Computed values

| Formula | Symmetry | Case | Theory | Remark | Result | measured |
|---|---|---|---|---|---|---|
| melilite-type La2N4O3Si3 | - | (100) surface plane, 11.7 Å thin film | GGA-PBEsol | - | ionization potential 4.08 eV | - |
| Hf3S2Se2Te2 | No. 12 | sheet, 1-layer slab | LDA | doubtful: the average over energy may be far from the value at the Fermi level itself, and can even change the other way | density of states within about 0.2 eV of the Fermi level 0.115 states/eV per atom | - |
| CdH2O2 | No. 164 | sheet, 4-layer slab | LDA | - | calculated band gap 1.69 eV | CdH2O2 (P-3m1): band gap 4.45 eV (nanostructure, 40 nm, optical absorption) |
| CuLi2S2 | No. 115 | neutral copper-on-lithium antisite defect (site 1 of 2), (001) biaxial strain ε = -1.5% (indexed on the ordered crystal's axes), 30 atoms per cell | GGA-PBE | - | density of states within about 0.4 eV of the Fermi level 0.508 states/eV per atom | - |
| Pb2SSe | No. 166 | phosphorus-for-sulfur substitution, 1-in-7 replacement | GGA-PBE | - | calculated widest gap near the Fermi level 0.341 eV; calculated gap between filled and empty levels 0.000 eV | undoped PbS0.5Se0.5 (alloy, Fm-3m): band gap 0.33 eV (300 K) |
| CdHg2S4Zn | No. 111 | - | PBEsol0 | doubtful: it includes the strain energy of another functional's geometry | energy of mixing from CdHg3S4 and Zn3CdS4 in the P-43m structure 3.813 meV/atom | - |
| AuITe | No. 14 | (001) surface plane, 14.3 Å thin film | GGA-PBE | - | calculated band gap 0.84 eV | bulk AuITe (P21/c): optical gap 0.9 eV (approximate value, spectral reflectance) |
| alumotantite (aluminum orthotantalate) | - | - | r²SCAN | - | formation energy -3.21 eV per atom | - |
| TiTaGeSi3 | C2 | - | PET-OMAD-S (machine-learned potential) | - | formation energy -0.57 eV per atom | - |
| HfO8Zr3 | No. 38 | nitrogen-for-oxygen substitution (site 2 of 6), dopant: N, 6.25% | HSE06@PBE | - | calculated widest gap near the Fermi level 3.153 eV; calculated gap between filled and empty levels 1.634 eV; net spin moment of the cell 1 μB; largest spin moment on one atom 0.226 μB | - |
| TiAl2 | Cmmm | (010) surface, 6.0 Å film | LDA | - | density of states within about 0.2 eV of the Fermi level 0.433 states/eV per atom | - |
| NbS2Se2Te4W3 | No. 6 | - | PET-OMat-S (machine-learned potential) | doubtful: it includes the strain energy of another functional's geometry | energy of mixing from NbW3Se4Te4 and NbW3S4Te4 in the Pm structure -0.951 meV/atom | - |
| rock-salt YN | Fm-3m | (110) surface, 5.2 Å film | GGA-PBE | - | work function 2.80 eV | - |
| LaNbO4 | I41/a | (001) surface, 8.6 Å film | PBE0@PBE | - | electron affinity 1.72 eV | - |
| BrCdCl3Mn | - | sheet | WC | - | largest spin moment on one atom 4.373 μB | - |
| ε-Au3In | - | (100) surface plane, 7.1 Å thin film | r²SCAN | - | density of states within about 0.2 eV of the Fermi level 0.449 states/eV per atom | - |